Simulation summary

Crystal  Symmetry  Functional  Volume [Å³ per atom]  experiment
D019 MoIr₃  -  GGA-PBEsol  14.2  volume = 14.29 Å³/atom (diffraction)
trigonal AuSnBi  P3m1  DFT-LDA  25.4  -
monoclinic Sn₅Ge₃Si₂  Cm  r2SCAN meta-GGA  28.1  -
monoclinic dibarium silicate  P2₁/m  MACE-MPA-0 (machine-learned potential)  18.7  Ba2SiO4 (Pnma): volume = 15.84 Å³/atom (diffraction)